Ag₈F₆S in R3̄, no. 148
functional: PET-MAD-S 1.6+D3(BJ) (machine-learned potential)
E_form: -1.0 eV/atom

CrCo4Ga3 in Pmmm
functional: r²SCAN
remark: doubtful
E_form: -0.1 eV/atom

Mo₂Ti in Fd3̄m, no. 227
functional: PBEsol
average DOS within approximately ±0.2 eV of the Fermi level: 0.576 states/eV per atom

As₂FePdSr in F222, no. 22, +2.4% uniaxial strain along [001], other dimensions held
functional: LDA
average DOS within approximately ±0.4 eV of the Fermi level: 0.623 states/eV per atom
maximum atom-resolved spin moment: 2.106 Bohr magnetons

In3Al2BP6 in P3m1
functional: HSE06
computed minimum direct band gap: 0.599 eV

MgO₂Sc₆Zn in Fm3̄m, no. 225, +1.6% biaxial strain in the (110) plane
functional: r²SCAN
average DOS within approximately ±0.2 eV of the Fermi level: 0.499 states/eV per atom
energy difference ΔE with respect to the unstrained lattice: 6.094 meV per atom
average in-plane stress (tensile positive): 3.422 GPa

Ba3ZnTaNbO9 in P3m1, on the lattice of Sr3ZnTaNbO9
functional: evGW0@r2SCAN
computed Eg: 5.1 eV

Fe₄Hf₃Ti in P4/mmm, no. 123
functional: r²SCAN
remark: without LO-TO splitting
maximum zone-center phonon frequency (no LO-TO splitting): 340 cm^-1

HfTaMo2Ge2 in P4mm
functional: HSE06
lowest zone-center optical phonon frequency (negative if imaginary): 80.23 cm^-1

Al₄S₄SeTe in Cm, no. 8
functional: LDA
remark: doubtful: it includes the strain energy of another functional's geometry
E_form: -1.0 eV/atom

CHf₂Te in P6₃/mmc, no. 194
functional: rSCAN
average DOS within approximately ±0.2 eV of the Fermi level: 0.198 states/eV per atom

KSe₂Ti in C2/c, no. 15
functional: PET-OMat-S (machine-learned potential)
remark: without LO-TO splitting
maximum zone-center phonon frequency (no LO-TO splitting): 342 cm^-1

Pb₃SSeSnTe₂ in Pm, no. 6, Pm order with 20% unlike pairs
functional: r2SCAN+rVV10
remark: doubtful: it includes the strain energy of another functional's geometry
total energy with respect to the Pm configuration with 40% unlike-atom pairs: -2.260 meV per atom

rokühnite (Cl₂FeH₄O₂), +3% uniaxial strain along [001], other dimensions held
functional: vdW-DF-cx
net magnetization: 0.4 μB per atom
observed: unstrained Cl2FeH4O2 (C2/m): saturation moment per atom 0.4722 μB (in a saturating field, 4 K, static-field magnetization)

BiNbTi₂Zr₄ in Amm2, no. 38
functional: SOGGA11
average DOS within approximately ±0.2 eV of the Fermi level: 1.120 states/eV per atom

BaI₆SrTl₂ in R3, no. 146
functional: PBEsol
remark: doubtful
average electron effective mass: 0.92 m0